Computed values

According to PBEsol+D3, neutral antisite S on the Zn sublattice (S_Zn) (site 5 of 5) in ZnS [Cm] (30-atom cell) has a calculated width of the largest electronic gap close to EF of 1.103 eV and a calculated energy gap between occupied and unoccupied states of 1.103 eV. In the lab, undoped ZnS (β, zincblende, F-43m) shows a band gap of 3.84 eV. According to PET-MAD-S 1.6 (machine-learned potential), LaB2C2 [P4/mbm] has a mean atomic volume of 11.6 Å3/atom. When it is measured, the volume is 11.55 Å³/atom (diffraction). According to PBEsol, a (0001)-oriented slab of Zr3CN (about 10 Å thick, with B for the outermost C) has an electron work function of 5.02 eV. At the r²SCAN+SOC level, TaPbS2 [P63/mmc] (remark: doubtful) shows a density of electronic states g(E) within roughly 0.2 eV on either side of the Fermi level of 0.406 states/eV per atom. At the rSCAN level, a (110)-oriented surface of zinc-blende SiGe [F-43m] (3.9 Å film, hydrogen-capped) shows an electron affinity χ of 2.77 eV. At the SCAN level, a (110)-oriented surface of inverse Heusler AlCoMn2 (4.0 Å film) (remark: doubtful: it includes the strain energy of another functional's geometry) shows a surface energy σ of 1.50 J/m². At the PBE level, the (110) surface of Pb3SnSeTe3 [P4/mmm] (12.9 Å film) shows an E_vac − E_VBM of 4.29 eV. According to PBEsol, a (110)-oriented surface of NiPt2Co [Pmmm] (4.3 Å film) has an electron work function of 5.40 eV. According to PBE0@PBE, a (110)-oriented surface of zircon-type ZrSiO4 (9.4 Å film) has an electron affinity χ of 2.44 eV. According to PBE, neutral O in an interstitial position (O_i) in IrLaSi3 [I4mm] (25-atom cell) has a density of electronic states g(E) within roughly 0.4 eV on either side of the Fermi level of 0.300 states/eV per atom. According to LDA, the (010) surface of MnP-type PdSi [Pnma] (3.5 Å film) has a surface energy σ of 1.80 J/m². At the PBEsol level, a neutral Cu-on-P antisite in MgCuP [Pnma] (24-atom cell) shows a total spin magnetic moment of the cell of 0.004 Bohr magnetons and a largest on-site spin moment of 0.000 Bohr magnetons.